[SevenNet-l3i5 (machine-learned potential)] hexagonal LiO: volume = 8.4 Å³ per atom [measured: volume = 8.37 Å³/atom (diffraction)]
[hybrid DFT (HSE06)] TlO4Br (Pnma), (001) surface, 11.4 Å film: calculated smallest direct gap = 4.912 eV
[DFT (PBEsol)] BaMgInGa3 (P3m1): volume = 24.0 Å³ per atom
[mTASK] Pb4S2SeTe (#166), point defect Pb_Te^0, 32-atom simulation cell: calculated widest gap near the Fermi level = 0.599 eV, calculated gap between filled and empty levels = 0.000 eV
[hybrid DFT (HSE06)] RuLiO3(11-20) surface (#167), t_film = 10.1 Å: calculated band gap = 0.00 eV
[DFT-LDA] Hf3S3Se2Te (P3m1), Br substituting for Te, 1 in 4 (remark: doubtful: it includes the strain energy of another functional's geometry): substitution energy = -1.36 eV
[DFT (PBEsol)] Rh2ThB2C (#139): elastic constant C33 = 358.4 GPa, elastic constant C44 = 41.66 GPa, Poisson's ratio (Hill average) = 0.361, longitudinal speed of sound in a polycrystal = 5.648 km/s, transverse speed of sound in a polycrystal = 2.636 km/s, elastic Debye temperature = 381.0 K
[HISS+SOC] Au4Si, (110) film, about 8 Å thick, with Cu for the outermost Au: ionization potential = 4.82 eV
[DFT (r2SCAN)] YRhPtSi2 (P4/nmm): density of states within about 0.4 eV of the Fermi level = 0.328 states/eV per atom
[DFT (r2SCAN)] Ca2W2N5 (C2/m), (110) surface, 14.0 Å film: surface energy = 1.26 J/m²
[DFT (PBEsol)] TaPt2 (I4/mmm), (001) surface, 16.8 Å film: work function = 5.43 eV
[r2SCAN+rVV10] orthorhombic Ba2SiO4 (#62), point defect In_Si, substitution level 1/4: net spin moment of the cell = 1 μB, largest spin moment on one atom = 0.422 μB